1. B2 NbRu (Pm-3m): SevenNet-l3i5 (machine-learned potential) cell volume per atom 16.2 Å³ per atom; vs lab value: volume 16.14 Å³/atom (diffraction)